GaScBN₃ (P3m1), on the lattice of GaAlBN3 by DFT-PBE -> ⟨dNN⟩ 1.725 Å, average distance from the Sc site to its 4 nearest neighbors 1.957 Å
Ti₄AlN₃ MAX phase, +1.6% biaxial strain in the (0001) plane by DFT-PBEsol -> ΔE vs. the undeformed cell 7.961 meV per atom, average in-plane stress (tensile positive) 7.220 GPa
divanadium hydride (V₂H) (I4₁/amd), +2% biaxial strain in the (100) plane by DFT-PBE -> electronic DOS in a window of about ±0.4 eV centered on the Fermi energy 0.743 states/eV per atom, ΔE vs. the undeformed cell 7.342 meV per atom, average in-plane stress (tensile positive) 6.339 GPa
ordered Hf₀.₅Ti₀.₅SiC₂ (P3m1), +3% biaxial strain in the (0001) plane, other dimensions held by B3LYP -> calculated smallest direct gap 2.465 eV
PtTe2 (P-3m1) by LAK -> calculated E_gap 0.00 eV; vs observed: PtTe2 (layered 1T, P-3m1): band gap = 0.5 eV (monolayer, scanning tunneling spectroscopy)
Hf₂HF (P4̄m2), at 6 GPa by DFT-r2SCAN -> electronic DOS in a window of about ±0.2 eV centered on the Fermi energy 0.459 states/eV per atom, average band velocity magnitude at EF 3.501 10⁵ m/s
ordered AlP₀.₂₅As₀.₇₅ (Pmm2), -0.8% biaxial strain in the (001) plane by DFT-r2SCAN -> mean atomic volume 22.0 Å³ per atom
ordered Ta₀.₅Nb₀.₅WS₄ (P6̄m2), on the lattice of TaNbW2Se8 by r²SCAN+rVV10 (remark: doubtful) -> electronic DOS in a window of about ±0.4 eV centered on the Fermi energy 0.347 states/eV per atom
Cs₃Cr₅O₉ (P31m) by PBE+U -> formation energy per atom -1.74 eV atom⁻¹
M'-yttrium tantalate (P2/c), +6.75% shear strain between [010] and [100] by HSE06@PBE -> calculated smallest direct gap 6.224 eV; vs observed: unstrained YTaO4 (C2/c): band gap = 5.0 eV (transmittance)
Ba2ZrHfO6 (Fm-3m) by SCAN -> formation energy per atom -3.73 eV atom⁻¹
TeMoO₆, 2D form, on the lattice of WMoO6 by DFT-PBE (remark: doubtful) -> work function 9.38 eV